Calculated properties

We ran SevenNet-0 (machine-learned potential) on EuIn2SiGe [I4mm] and found that its volume per atom is 25.1 Å³ per atom.
When Ba4Ti2PtO10 [Cmce] (+3% uniaxial strain along [010]) is calculated with r2SCAN, the volume per atom is 15.2 Å³ per atom. In the lab, unstrained Ba4Ti2PtO10 (Cmce) shows a volume of 14.81 Å³/atom (diffraction).
We ran GFN1-xTB (tight binding) on Ga6InAlN8 [P-42m] (-0.5% biaxial strain in the (001) plane) and found that its volume per atom is 13.2 Å³ per atom.
We ran PBE on B2 FeRh [Pm-3m] and found that its volume per atom is 13.7 Å³ per atom. As measured, it has a volume of 13.41 Å³/atom (diffraction).
We ran PBEsol on high-pressure clinoenstatite (MgSiO3) and found that its volume per atom is 10.1 Å³ per atom. Measurements on MgSiO3 (Pbca) find a volume of 10.41 Å³/atom (diffraction).
We ran PET-OMat-S (machine-learned potential) on InGaNAs [Pm] and found that its volume per atom is 19.5 Å³ per atom.
When ZrPCl [P3m1] (under biaxial strain of -0.8% in the (0001) plane) is calculated with PET-OMat-S+D3(BJ) (machine-learned potential), the volume per atom is 22.5 Å³ per atom.
When SnGeO4 [Cmmm] is calculated with PET-OMat-S (machine-learned potential), the volume per atom is 11.2 Å³ per atom.
We ran SevenNet-l3i5 (machine-learned potential) on ordered InP0.5Sb0.5 [P-4m2] and found that its volume per atom is 31.4 Å³ per atom.
When beta-Ge3N4 [P63/m] (under biaxial strain of +2.4% in the (0001) plane) is calculated with PET-OMat-S (machine-learned potential), the volume per atom is 13.2 Å³ per atom.
We ran PBEsol on half-Heusler ScAuSn [F-43m] (-1.5% [001] uniaxial strain) and found that its volume per atom is 22.1 Å³ per atom. In the lab, unstrained ScAuSn (F-43m) shows a volume of 22.04 Å³/atom (diffraction).
When the cesium sodium yttrium chloride Cs2NaYCl6 [P4/mmm] (P4/mmm-type order, 67% pairs of dissimilar atoms) is calculated with PBEsol, the volume per atom is 30.5 Å³ per atom. When Cs2NaYCl6 (Fm-3m) is measured, the volume is 30.97 Å³/atom (diffraction).
We ran MACE-MPA-0 (machine-learned potential) on the barium hafnium oxide BaHf2O5 [C2/m] (+1.5% [010] uniaxial strain) and found that its volume per atom is 15.3 Å³ per atom.
When Hf2VCN2 [Immm] (under biaxial strain of +2.4% in the (001) plane) is calculated with PET-MAD-S 1.6 (machine-learned potential), the volume per atom is 11.3 Å³ per atom.
We ran PET-OMat-S (machine-learned potential) on the Mg-Y-Ni-Cu compound MgY2NiCu [Cmmm] and found that its volume per atom is 21.0 Å³ per atom.
When Pb2BiAsO6 [P4/mmm] is calculated with PBE, the volume per atom is 15.3 Å³ per atom.
When Ba4CaSn5O15 [P4/mmm] is calculated with rigid-ion Morse (force field), the volume per atom is 13.8 Å³ per atom.
We ran PBEsol on ordered Sn1.5Ge1.5N4 [P-6] and found that its volume per atom is 14.2 Å³ per atom.
We ran SevenNet-0 (machine-learned potential) on h-BN-type MgO (pressure: 4 GPa) and found that its volume per atom is 11.0 Å³ per atom. In the lab, MgO (Fm-3m) at ambient pressure shows a volume of 9.35 Å³/atom (300 K, diffraction).
When the lithium tantalum bismuth nitride Li2TaBiN4 [C2/m] is calculated with MACE-MPA-0 (machine-learned potential), the volume per atom is 11.9 Å³ per atom.
We ran PET-OMat-S (machine-learned potential) on HfZr2SiO8 [P-4m2] and found that its volume per atom is 11.0 Å³ per atom.
We ran LDA on Sc2Ge2Te5 [P-3m1] (P-3m1-type order, 29% pairs of dissimilar atoms) and found that its volume per atom is 27.1 Å³ per atom.
When EuPbSeTe [R3m] is calculated with PBEsol, the volume per atom is 30.7 Å³ per atom.
We ran PBEsol on the Co-Ni-Al compound Co3Ni4Al4 [P3m1] and found that its volume per atom is 11.7 Å³ per atom.